DFT results

HISS run on tetragonal HfO2, -1.2% biaxial strain in the (100) plane finished: cell volume per atom = 11 Å³ per atom [lab value: unstrained HfO2 (P21/c): volume = 11.53 Å³/atom (diffraction)]
PBEsol+D3 run on LiCdSeI in R3m finished: cell volume per atom = 28 Å³ per atom